r2SCAN meta-GGA predicts that bismuth disulfide (space group C2/m, No. 12) has a volume per atom of 25.0 Å³/atom.
DFT (PBEsol) predicts that perovskite potassium nickel trifluoride (space group Pm-3m, No. 221) (biaxially strained by +1.5% in the (001) plane) has a volume per atom of 12.8 Å³/atom.
evGW@r²SCAN gives stannite Cu2HgSiTe4 (space group I-42m) a calculated direct gap E_g,dir of 0.563 eV.
mBJ gives AlSr2NbO6 (space group P4/mmm, No. 123) a calculated direct gap E_g,dir of 1.885 eV.
SevenNet-l3i5 (machine-learned potential) predicts that Cs2YScSe4 (space group P-3m1, No. 164) has a heat of formation of -1.65 eV/atom.
DFT-LDA predicts that SrCaCu2As2 (space group P-3m1) (-0.75% uniaxial strain along [0001]) has a density of states within about 0.2 eV of the Fermi energy of 0.115 states/eV per atom.
DFT (PBEsol) predicts that Ca3CoC4 (space group C2/m) has a calculated VBM–CBM gap of 0.00 eV.
HSE06 hybrid DFT predicts that InScGe2O7 (space group C2, No. 5) (C2 ordering, 33% unlike pairs) (remark: doubtful: this method may have relaxed the cell to another structure than the given one) has a calculated VBM–CBM gap of 4.79 eV.
MACE-MPA-0 (machine-learned potential) gives MgSc2SnO (space group P4/mmm, No. 123) a volume per atom of 19.6 Å³/atom.
DFT (PBEsol) predicts that TaW3Co8 (space group P-4m2, No. 115) (remark: without LO-TO splitting) has a highest Γ-point phonon frequency of 416 cm^-1.
r²SCAN+D3(BJ) predicts that TaNb2ReS8 (space group P-6m2, No. 187) has a volume per atom of 19.0 Å³/atom.
DFT (PBEsol) predicts that MoCu5 (space group Cmmm, No. 65) has a density of states within about 0.2 eV of the Fermi energy of 0.523 states/eV per atom.
DFT-LDA gives iron monoaluminide (space group Pm-3m, No. 221) ([110] axis strained uniaxially by +1%) a total magnetic moment per atom of 0.32 μ_B/atom.
r²SCAN+D4 gives BaP2O4H4 (space group Ccce) (-0.5% uniaxial strain along [001]) a m_h* (harmonic average over directions) of 1.511 m_e.
DFT-LDA predicts that ZrTeSe4 (space group C2/m, No. 12) (biaxially strained by -1.5% in the (100) plane) has a volume per atom of 25.1 Å³/atom.
DFT-LDA gives BaLuP2O8 (space group P-3m1, No. 164) a density of states within about 0.4 eV of the Fermi energy of 0.759 states/eV per atom.
HSE06 hybrid DFT gives La2FeIr4Ga3 (space group P-4m2) (remark: not the ground state) a calculated VBM–CBM gap of 0.00 eV.
SCAN+rVV10 gives RuNi2Cu2 (space group Imm2, No. 44) (remark: doubtful: it includes the strain energy of another functional's geometry) a heat of formation of 0.18 eV/atom.
PET-OMat-S (machine-learned potential) predicts that VCd12 (space group Im-3, No. 204) has a modulus of rigidity (Hill average) of 9.18 GPa, a Young's modulus (Voigt–Reuss–Hill average) of 25.78 GPa, a second-order elastic constant C11 of 53.45 GPa, a second-order elastic constant C12 of 40.96 GPa, a second-order elastic constant C44 of 11.88 GPa and a ν_H of 0.405.
r²SCAN+D3(BJ)-ATM predicts that vacancy-ordered double perovskite rubidium hexachloroplatinate(IV) (space group Fm-3m, No. 225) (biaxially strained by +1% in the (001) plane) (remark: doubtful) has a m_h* (harmonic average over directions) of 2.687 m_e.
MS0 predicts that bismuth niobate (space group I4_1/amd, No. 141) has a volume per atom of 15.7 Å³/atom. As measured, BiNbO4 (P-1) has a volume of 13.55 Å³/atom (diffraction).
SevenNet-0 (machine-learned potential) gives Zr5CrN6 (space group C2/m) (remark: not the ground state) a heat of formation of -1.43 eV/atom.
MACE-MPA-0 (machine-learned potential) predicts that Ba2AuO2I (space group R-3m, No. 166) has a second-order elastic constant C44 of 9.86 GPa, a ν_H of 0.354, a v_L (polycrystal) of 3.096 km/s, a transverse elastic wave velocity in the polycrystal of 1.470 km/s and a Debye temperature from elastic wave velocities of 158.6 K.
PET-OMat-S (machine-learned potential) gives Mn3Co2Ni7 (space group Pmmm) a modulus of rigidity (Hill average) of 85.83 GPa, a Young's modulus (Voigt–Reuss–Hill average) of 219.6 GPa, a ν_H of 0.279, a v_L (polycrystal) of 5.724 km/s, a transverse elastic wave velocity in the polycrystal of 3.169 km/s and a Debye temperature from elastic wave velocities of 469.4 K.
MVS predicts that UAsTe (space group I4/mmm, No. 139) has a density of states within about 0.2 eV of the Fermi energy of 1.282 states/eV per atom, a spin polarization near E_F of 86.75 % and a largest local magnetic moment (spin contribution) of 2.389 Bohr magnetons. When UAsTe (I4/mmm) is measured, the ordered moment is 1.59 μB (for U, at liquid helium temperature, by neutron diffraction).
DFT (PBEsol) gives InGa3PNAs2 (space group Pmm2, No. 25) a heat of formation of -0.15 eV/atom.
r²SCAN+D3(BJ) predicts that UO2Br (space group Cmcm, No. 63) ([100] axis strained uniaxially by +1.6%) has a volume per atom of 21.1 Å³/atom. Experimentally, unstrained UO2Br (Cmcm) has a volume of 20.63 Å³/atom (diffraction).
B1WC predicts that Na2Mn3Cl8 (space group R-3m, No. 166) (moments aligned ↑↑↓) has a calculated VBM–CBM gap of 4.31 eV.
DFT-LDA predicts that trimanganese silicide (space group Fm-3m, No. 225) has a volume per atom of 10.4 Å³/atom. In experiments on it, the volume is 11.67 Å³/atom (diffraction).
MACE-MPA-0 (machine-learned potential) gives Ba2SnBi2 (space group Immm, No. 71) a modulus of rigidity (Hill average) of 13.49 GPa, a Young's modulus (Voigt–Reuss–Hill average) of 35.46 GPa, a ν_H of 0.315, a v_L (polycrystal) of 2.668 km/s, a transverse elastic wave velocity in the polycrystal of 1.387 km/s and a Debye temperature from elastic wave velocities of 136.9 K.
PBEsol+SOC gives NbCo3 (space group I4/mmm, No. 139) a density of states within about 0.2 eV of the Fermi energy of 1.128 states/eV per atom, a largest local magnetic moment (spin contribution) of 0.862 Bohr magnetons and a maximum absolute m_orb over all atomic sites of 0.042 Bohr magnetons.
N12 gives Co3GaAl2 (space group I4/mmm, No. 139) (I4/mmm ordering, 67% unlike pairs) a heat of formation of -0.65 eV/atom.